Computed values

crystal & space group & system & method & result & experiment \\
\hline
TiGe & No. 119 & - & PBEsol & cell volume per atom 16.6 Å³/atom & - \\
H₂SeO₄ & No. 19 & - & rev-vdW-DF2 & cell volume per atom 11.3 Å³/atom & volume = 11.54 Å³/atom (diffraction) \\
Mn4SeTe3 & Pmm2 & +1.8% shear strain between [100] and [001] & rev-vdW-DF2 & average distance from each atom to its closest neighbor 2.584 Å; minimum first-shell coordination distance d_min of Te 2.649 Å; distance from Te to its farthest first-shell neighbor 2.658 Å & - \\
Rb₂SbBr₆ (rubidium hexabromoantimonate(IV)) & No. 225 & biaxially strained by -3% in the (001) plane & r2SCAN & density of electronic states g(E) within roughly 0.2 eV on either side of the Fermi level 0.301 states/eV per atom & - \\
LaCuS₂ & No. 14 & at 4 gigapascals & B3LYP & calculated minimum direct band gap 2.636 eV & - \\
Cu₂InAlO₄ & No. 10 & biaxially strained by -0.8% in the (001) plane & PBE & cell volume per atom 12.0 Å³/atom & - \\
Si₅GeN₈ & No. 6 & biaxially strained by -1.5% in the (001) plane & LDA & effective mass of electrons 0.83 mₑ & - \\
ZnPtO₃ & No. 63 & at 4 gigapascals & r2SCAN & effective mass of electrons 0.84 mₑ & - \\
Al₂AsSb & No. 8 & - & HSE06@PBE & calculated minimum direct band gap 1.250 eV & - \\
In3Ga2P3As2 & Imm2 & - & LDA & effective mass of electrons 0.03 mₑ & - \\
SiSbAsO₇ & No. 173 & - & HSE06@PBE & calculated minimum direct band gap 3.876 eV & - \\
Sc2YInN4 & Pmm2 & - & PW91 & formation energy per atom -1.32 eV/atom & - \\